DFT results

r2SCAN, of the electrons alone, at long wavelengths gives monoclinic AgVTeO$_{5}$ (space group P2$_{1}$/c, monoclinic) a refractive index n of 2.202 and a birefringence of 0.134.
DFT-HSE06 gives Li4Zn2Te3Se (space group Fmm2) a calculated band gap of 2.08 eV.
r2SCAN+rVV10 predicts that K2NbO2N (space group Cmc21) has a volume of 19.8 Å3/atom.
DFT-HSE06 gives orthorhombic Re$_{2}$Se$_{3}$S (space group Imm2, orthorhombic) a calculated band gap of 1.02 eV.
self-consistent phonons (a learned potential corrected by PBEsol, on DFT's structure as the potential relaxed it when warm) gives tetragonal Zr$_{2}$O$_{2}$SeS (space group P4mm, tetragonal) (temperature: 300) a static ω$_{min}$ in the superlattice (300 K, SCPH, PBEsol-corrected MLIP) of 80 cm^-1, a static SCPH frequency of the lowest cell-doubling mode at 300 K with a PBEsol-corrected potential of 80 cm^-1, a lowest static ω$_{opt}$(Γ) (SCPH, 300 K, PBEsol-corrected potential) of 144 cm^-1, a static SCPH frequency of the lowest Γ-point optical mode (when that mode is polar) at 300 K with a PBEsol-corrected potential of 144 cm^-1, an anharmonicity score σ^A at T = 300 K from SCPH using an ML potential corrected to PBEsol of 0.18 and an average atomic volume at 300 K calculated within SCPH on a PBEsol-corrected potential of 14.17 Å3/atom.
phonons alone in PBEsol, at 300 K gives tetragonal TiCuGa$_{2}$ (space group P4/mmm, tetragonal) a 300 K mean free path of conduction electrons of 11.9 nm.
DFT-r2SCAN predicts that orthorhombic ZnSi$_{2}$P$_{3}$ (space group Imm2, orthorhombic) has a theoretical density of 3.18 g/cc, an energy relative to competing phases of 108 meV per atom, a cohesive energy (E$_{coh}$) of 3.72 eV atom⁻¹ and an electronic DOS g(E$_{F}$) of 0.17 per eV per atom.
DFT-r2SCAN gives triclinic KNa$_{2}$B$_{3}$O$_{6}$ (space group P-1, triclinic) (remark: without LO-TO splitting) a highest Γ-point phonon frequency of 1563 cm^-1.
DFT-r2SCAN gives MgNi (space group P4/mmm) a volume of 13.7 Å3/atom.
DFT-r2SCAN predicts that rhombohedral Hf$_{2}$MoB$_{6}$ (space group R-3m, rhombohedral) has a volume of 9.5 Å3/atom.
r2SCAN+rVV10 predicts that Cs2Sn2O3 (space group Pm-3m) (no spin) has a calculated band gap of 2.12 eV.
DFT-r2SCAN predicts that CsZn4GeAs2 (space group P4/mmm) has a theoretical density of 5.61 g/cc, an energy relative to competing phases of 12 meV per atom and an electronic DOS g(E$_{F}$) of 0.19 per eV per atom.
DFT-PBEsol predicts that hexagonal CaVB$_{4}$ (space group P6/mmm, hexagonal) has a volume of 9.5 Å3/atom.
r2SCAN+rVV10 predicts that tetragonal TlICl (space group P4/nmm, tetragonal) has a volume of 36.5 Å3/atom.
a learned potential, Reuss's bound at 300 K, on a structure that the potential relaxed and DFT didn't gives tetragonal Ti$_{2}$WGe$_{2}$ (space group P4/mbm, tetragonal) a MLIP-predicted bulk modulus (Reuss average) at 300 K of 160.5 GPa.
As measured, LaNi2 (phase not stated) has a formation enthalpy of -59.9 kJ/mol, or -0.207 eV/atom. DFT-r2SCAN gives tetragonal LaNi$_{2}$ (space group I4/mmm, tetragonal) an E$_{form}$ of -0.21 eV atom⁻¹.
an independent-particle absorption spectrum (r2SCAN+rVV10, shifted to HSE06's gap) predicts that Rb2Li2TiTe4 (space group P42/mcm) (gap: HSE06, wavelength: 589, thickness: 500) has a calculated blueshift of the optical absorption onset from the electronic band gap of 0.45 eV, a spread of the absorption onset energy E$_{onset}$ between polarisations of 0.08 eV, an absorption coefficient at 589 nm of 0.12 per μm, a theoretical maximum solar cell efficiency for a film 500 nm thick of 13.8 %, a n(589 nm) of 2.66 and an optical anisotropy Δn (589 nm) of 0.013.
DFT-HSE06 gives triclinic Na$_{2}$(BF$_{4}$)(BH$_{4}$) (space group P1, triclinic) a calculated band gap of 7.99 eV.
r2SCAN+rVV10 gives rhombohedral Pb$_{3}$Sb$_{2}$Te$_{2}$S$_{4}$ (space group R-3m, rhombohedral) a magnetization M of 0.00 μB per atom.
When MgAl2S4 (Pnma) is measured, the volume is 19.10 Å³/atom (diffraction). DFT-r2SCAN predicts that spinel MgAl$_{2}$S$_{4}$ has a volume of 18.9 Å3/atom.
r2SCAN+rVV10 predicts that CrSeI (space group P42/mmc) has a largest site-resolved magnetic moment of 2.97 μ_B, a magnetisation μ$_{0M}$ of 0.45 T and an energy advantage of parallel spin alignment over the best alternative arrangement of 9 meV per magnetic atom.
DFT-r2SCAN gives cubic LiLaMg$_{2}$ (space group Fm-3m, cubic) a theoretical density of 3.03 g/cc, an energy relative to competing phases of 88 meV per atom, a cohesive energy (E$_{coh}$) of 2.26 eV atom⁻¹ and an electronic DOS g(E$_{F}$) of 0.44 per eV per atom.
DFT-r2SCAN gives tetragonal Hf$_{3}$TcNi$_{2}$Sb$_{3}$ (space group I-4m2, tetragonal) an E$_{form}$ of -0.60 eV atom⁻¹.
DFT-r2SCAN gives tetragonal HgInBSe$_{4}$ (space group I-4, tetragonal) a magnetization M of 0.00 μB per atom.